Calculated properties

triclinic KFeHBP2O9 [#2] | r2SCAN+U | E_hull: 0.0 meV/atom | volumetric mass density: 3.03 g/cm^3 [experiment: density 3.031 g/cm³ (triclinic, single crystal, calculated from X-ray cell)]
NaLiU2S5 [I4/m] | r2SCAN meta-GGA | density of states effective mass for electrons: 6.2 m0 | NC (300 K): 3.9e+20 cm^-3 | energy separation to the next conduction band of the same spin: 0.00 eV | valence-band hole effective mass: 6.8 m0 | density-of-states mass md* for holes: 4.6 m0 | effective valence band density of states (300 K): 2.5e+20 cm^-3
C32H26Mn2N4O10 [P-1] | r2SCAN+rVV10 | C24: 1.1 GPa | C25: -3.7 GPa | C26: -7.0 GPa | C34: 0.2 GPa | C35: -2.7 GPa | C36: 0.0 GPa
La6FeGe2S14 [P3] | r2SCAN meta-GGA | magnetic moment at the Fe site: 3.46 Bohr magnetons
trolleite (Al4(PO4)3(OH)3) | r2SCAN meta-GGA | average volume per atom: 9.5 Å³/atom [experiment: volume 9.54 Å³/atom (diffraction)]
cubic ZrRhZnIn [#216] | r2SCAN meta-GGA | average Bader charge of Zr: 1.47 e | average Bader charge of Rh: -1.40 e | average Bader charge of Zn: -0.21 e | average Bader charge of In: 0.14 e
NbVNi3 [Cmcm] | r2SCAN meta-GGA | formation energy: -0.16 eV per atom
TlAg2MoCl6 [R-3] | r2SCAN+U+rVV10 | Vzz(Tl): -7.18 ×10²¹ V/m² | electric field gradient asymmetry η at the thallium nucleus: 0.00 | Vzz(Ag): 2.56 ×10²¹ V/m² | electric field gradient asymmetry η at the silver nucleus: 0.00 | Vzz(Mo): -0.051 ×10²¹ V/m² | electric field gradient asymmetry η at the molybdenum nucleus: 0.28
monoclinic BaRuO4Br [#12] | r2SCAN meta-GGA | electron mass parallel to the b-axis: 10 m0
hexagonal Sc6NiBi2 [#189] | r2SCAN meta-GGA | plasma energy ħω_p: 2.13 eV | √⟨v_F²⟩: 2.45 ×10⁵ m/s | ρ0λ product: 28.2 ×10⁻¹⁶ Ω m² | ħω_p,min: 1.47 eV | highest plasma frequency ωp in any direction: 3.05 eV | product of resistivity and electron mean free path along the most favourable axis: 14.5 ×10⁻¹⁶ Ω m²
monoclinic NiSiSe3 [#12] | r2SCAN+rVV10 | average Bader charge of Ni: 0.41 e | average Bader charge of Si: 2.15 e | average Bader charge of Se: -0.86 e
monoclinic Pt8Zn2Ge [#12] | r2SCAN meta-GGA | formation energy: -0.29 eV per atom
rhombohedral AgSiP [#160] | r2SCAN meta-GGA | ab-plane hole mass: 1.9 m0 | effective mass of holes in the c direction: 0.15 m0
monoclinic Rh4Sn3Sb [#6] | r2SCAN meta-GGA | Vzz(Sb): 8.14 ×10²¹ V/m² | electric field gradient asymmetry η at the antimony nucleus: 0.90 | magnitude of e²qQ/h at the Sb site: 107 MHz | highest nuclear quadrupole resonance frequency of antimony: 28.8 MHz
tetragonal Cu2MoSe4 [#111] | HSE06 hybrid DFT | calculated smallest direct gap: 1.81 eV | calculated E_gap with SO coupling: 1.31 eV
monoclinic Am2I5 [#11] | r2SCAN+rVV10 | density of states at the Fermi energy including spin-orbit interaction: 1.49 per eV per atom
1:2 ordered perovskite Ba3MgTa2O9 | r2SCAN meta-GGA | Pugh ratio (K/G): 1.61 | vl: 5.92 km/s | shear wave velocity: 3.45 km/s | mean acoustic wave velocity: 3.83 km/s | θ_Debye: 476 K | amorphous limit of the lattice thermal conductivity: 1.2 W m-1 K-1
cubic ZrTiMoCu [#216] | r2SCAN meta-GGA | average volume per atom: 16.4 Å³/atom
La2ICl5 [Pm] | r2SCAN+rVV10 shifted to the HSE06 gap | n(0): 1.97 | ε∞: 3.89 | n at 589 nm: 2.02 | birefringence Δn at long wavelengths: 0.050 | birefringence at 589 nm: 0.056 | Abbe no.: 29
Cs3(SeO4)2 [C2] | r2SCAN meta-GGA | density of states effective mass for electrons: 19 m0 | NC (300 K): 2.1e+21 cm^-3 | energy separation to the next conduction band of the same spin: 3.68 eV | energy separation to the opposite-spin conduction band minimum: 3.62 eV | valence-band hole effective mass: 20 m0 | density-of-states mass md* for holes: 10 m0
orthorhombic Nb2Ni2Al [#65] | r2SCAN meta-GGA | average volume per atom: 14.2 Å³/atom
SrMoO3 [Ibam] | HSE06 hybrid DFT | maximum magnitude of the atomic-sphere moment μ(Mo): 0.96 Bohr magnetons
K5InMo4O16 [C2/c] | HSE06 hybrid DFT | calculated smallest direct gap: 5.05 eV | calculated E_gap with SO coupling: 5.05 eV
triclinic PtAu7Zn4 [#2] | r2SCAN meta-GGA | resistivity × MFP, worst axis: 20.1 ×10⁻¹⁶ Ω m²
hexagonal UPH [#187] | r2SCAN meta-GGA | plasma energy ħω_p: 0.64 eV | √⟨v_F²⟩: 2.31 ×10⁵ m/s | ρ0λ product: 299 ×10⁻¹⁶ Ω m² | ħω_p,min: 0.51 eV | highest plasma frequency ωp in any direction: 0.84 eV | product of resistivity and electron mean free path along the most favourable axis: 177 ×10⁻¹⁶ Ω m²
Au7In2Ge2 [C2/m] | r2SCAN meta-GGA | plasma energy ħω_p: 4.94 eV | √⟨v_F²⟩: 8.04 ×10⁵ m/s | ρ0λ product: 17.4 ×10⁻¹⁶ Ω m² | ħω_p,min: 4.50 eV | highest plasma frequency ωp in any direction: 5.59 eV | product of resistivity and electron mean free path along the most favourable axis: 14.0 ×10⁻¹⁶ Ω m²
Ca4MnFe3Si10O30 [P1] | r2SCAN+U | E_hull: 59 meV/atom | volumetric mass density: 3.42 g/cm^3
monoclinic Y6CS2 [#12] | r2SCAN+rVV10 | Vzz(S): 1.36 ×10²¹ V/m² | electric field gradient asymmetry η at the sulfur nucleus: 0.00 | magnitude of e²qQ/h at the S site: 2.29 MHz | highest nuclear quadrupole resonance frequency of sulfur: 1.14 MHz
hexagonal Ca6PtP2 [#189] | r2SCAN+rVV10 | ⟨V_Bader⟩(Ca): 15.6 Å^3 | ⟨V_Bader⟩(Pt): 52.4 Å^3 | ⟨V_Bader⟩(P): 40.8 Å^3
hexagonal CaMg2Zn3 [#194] | r2SCAN meta-GGA | plasma energy ħω_p: 5.18 eV | √⟨v_F²⟩: 7.63 ×10⁵ m/s | ρ0λ product: 14.3 ×10⁻¹⁶ Ω m² | ħω_p,min: 4.72 eV | highest plasma frequency ωp in any direction: 5.39 eV | product of resistivity and electron mean free path along the most favourable axis: 13.4 ×10⁻¹⁶ Ω m²
monoclinic Cs2Rb3KF6 [#12] | r2SCAN meta-GGA | average Bader charge of Cs: 0.89 e | average Bader charge of Rb: 0.88 e | average Bader charge of K: 0.88 e | average Bader charge of F: -0.88 e
tetragonal PuCuPO [#129] | r2SCAN meta-GGA | μ0M: 0.82 T | spin polarisation at the Fermi level: 75 %